- Pt₂CuCaO₆ in C2/m: r2SCAN+U density 8.84 g/cm³, energy above competing phases 16 meV/atom
- ZnCu₃Mg₂ in R3̄m: r2SCAN density 5.86 g/cm³, energy above competing phases -6 meV/atom, cohesive energy 2.94 eV/atom, states at Fermi level 0.36 per eV per atom
- ordered ZnGa₁.₂₅Al₀.₇₅O₄(011) in Pmma: r2SCAN surface energy 1.79 J/m2
- GaCdAsS in R3m: HSE06 calculated band gap 1.47 eV
- cubic perovskite barium ruthenate in Pm3̄m: r2SCAN largest atomic moment 1.23 μB, magnetisation 0.39 T, size of the spin polarisation at Fermi level 59 %, lead of parallel spins over the best other order 24 meV per magnetic atom; vs lab value: saturation moment per atom 0.16 μB (3C cubic perovskite)
- NbTiBaTlO₆ in R3m: HSE06 net magnetic moment 0.00 μB/atom
- NbScMg₂O₆ in R3: DD-r2SCANH with spin-orbit coupling excess of the least direct gap over the band gap by DD-r2SCANH 0.15 eV
- Mg₆GeSb(102) in P4/nmm: r2SCAN+rVV10 work function 3.00 eV
- (NO2)(SO3F) in R3m: rev-vdW-DF2 volume 14.3 Å³/atom
- PbGeTe₂ in R3m: r2SCAN, of the electrons alone, at long wavelengths birefringence 0.244, refractive index 5.592
- CoNi₂RbO₆ in C2/m: r2SCAN+U shear modulus 38 GPa, Young's modulus 98 GPa
- ThCe₃CaBa₃As₈ in R3̄m, temperature: 600, bands: hse06, carriers: holes, doping: 19: phonons at Γ and the response to a field (r2SCAN+rVV10) static permittivity, as AMSET was given it 29.2, polar phonon's effective energy 24 meV